{"compound": "GeSi2", "space_group": "P-3m1", "method": "GFN1-xTB (tight binding)", "elastic constant C44 [GPa]": 36.51}
{"compound": "GeSi4C5", "space_group": "P3m1", "method": "GFN1-xTB (tight binding)", "hole mass (harmonic mean over directions) [m_e]": 0.965}
{"compound": "TiCo2Al", "space_group": "P4/mmm", "measured": "TiCo2Al (Fm-3m): ordered moment 0.35 μB (for Co)", "method": "LDA", "density of states within about 0.2 eV of the Fermi level [states/eV per atom]": 0.869, "mean Fermi velocity [10⁵ m/s]": 2.438, "largest spin moment on one atom [μB]": 0.000}
{"compound": "Ag2CoSn", "space_group": "P4/nmm", "system": "+3.6% shear, axes [001] and [110]", "method": "PET-OMAD-S (machine-learned potential)", "energy relative to the unstrained cell [meV/atom]": 2.418, "shear stress [GPa]": 1.344}
{"compound": "HfTi3NbN5", "space_group": "I4mm", "method": "PBEsol", "formation energy [eV/atom]": -1.80}
{"compound": "ordered Sc0.25In0.75N", "space_group": "P3m1", "method": "PBE", "volume [Å³/atom]": 15.7}
{"compound": "Mn2PdNiSb2", "space_group": "P-62m", "method": "PET-OMat-S (machine-learned potential)", "elastic constant C11 [GPa]": -20.83, "elastic constant C12 [GPa]": 210.2, "elastic constant C13 [GPa]": 72.21, "elastic constant C33 [GPa]": 96.74, "elastic constant C44 [GPa]": 9.56}
{"compound": "ordered Hf0.5Ti0.5SeTe", "space_group": "P3m1", "system": "biaxially strained by -1% in the (0001) plane", "method": "PBE+D3(BJ)", "density of states within about 0.2 eV of the Fermi level [states/eV per atom]": 0.358, "energy relative to the unstrained cell [meV/atom]": 1.973, "mean in-plane stress, positive in tension [GPa]": -1.123}
{"compound": "Ti3TaSi8", "space_group": "Cm", "system": "+3.6% uniaxial strain along [010]", "method": "PBEsol", "density of states within about 0.4 eV of the Fermi level [states/eV per atom]": 0.342, "energy relative to the unstrained cell [meV/atom]": 14.41, "uniaxial stress, positive in tension [GPa]": 8.831}
{"compound": "Sc2ZnSnO6", "space_group": "P-6m2", "method": "GW (G₀W₀@PBE)", "computed band gap [eV]": 1.74}
{"compound": "Al2Ta3C5", "space_group": "C2/m", "method": "LDA (VWN)", "density of states within about 0.2 eV of the Fermi level [states/eV per atom]": 0.186}
{"compound": "InGaAl4N6", "space_group": "Cm", "method": "HSE06@PBE", "computed band gap [eV]": 3.71}
{"compound": "ordered In0.25Ga0.75Se0.75S0.25", "space_group": "P3m1", "system": "under uniaxial strain of +4.5% in the [1-100] direction", "method": "vdW-DF2", "volume [Å³/atom]": 29.6}
{"compound": "PbAl2ZrO6", "space_group": "R32", "method": "PW91", "remark": "doubtful: it includes the strain energy of another functional's geometry", "formation energy [eV/atom]": -2.61}
{"compound": "β-GaS", "system": "biaxially strained by +3% in the (0001) plane", "measured": "unstrained GaS (P63/mmc): smallest direct gap 2.79 eV (powder, diffuse reflectance)", "method": "vdW-DF-C09", "computed smallest direct gap [eV]": 0.899}
{"compound": "ordered Ga0.75Al0.25Sb0.5As0.5", "space_group": "P3m1", "method": "WC", "remark": "doubtful: it includes the strain energy of another functional's geometry", "formation energy [eV/atom]": -0.19}
{"compound": "TaVSe2S2", "system": "sheet", "method": "PW91", "magnetic moment [μB/atom]": 0.18}
{"compound": "GeBi2As2I2", "space_group": "R-3m", "method": "vdW-DF-cx", "remark": "doubtful: the gap is so narrow that the bands may be inverted", "hole mass (harmonic mean over directions) [m_e]": 0.042}
{"compound": "TmCd", "space_group": "Pm-3m", "method": "r2SCAN", "magnetic moment [μB/atom]": 0.77}
{"compound": "Pb3Sn2TiO9", "space_group": "Pm", "system": "+0.8% biaxial strain in the (001) plane", "method": "PBEsol", "lattice constant a [Å]": 4.151, "lattice constant b [Å]": 4.061, "lattice constant c [Å]": 12.01, "density [g/cm³]": 8.623, "mean distance to the nearest neighbour [Å]": 2.063, "shortest distance from Pb to its first shell of neighbours [Å]": 2.371}
{"compound": "SnSi3", "space_group": "P-4m2", "method": "PBEsol", "lowest optical phonon at the zone centre (negative if imaginary) [cm⁻¹]": 90.99}
{"compound": "Sc4In3N7", "space_group": "R-3m", "system": "-2% biaxial strain in the (0001) plane", "method": "PBE", "strain normal to the (0001) plane [%]": 0.987}
{"compound": "ordered Sr0.5Ca0.5O", "space_group": "P-6m2", "system": "under uniaxial strain of -1% in the [1-100] direction", "method": "PET-OMAD-S+D3(BJ) (machine-learned potential)", "volume [Å³/atom]": 14.5}
{"compound": "SnGe", "space_group": "Imm2", "system": "+2% biaxial strain in the (010) plane", "method": "r2SCAN", "lattice constant a [Å]": 4.408, "lattice constant b [Å]": 4.280, "lattice constant c [Å]": 31.40, "density [g/cm³]": 5.364, "mean distance to the nearest neighbour [Å]": 2.643, "shortest distance from Ge to its first shell of neighbours [Å]": 2.552}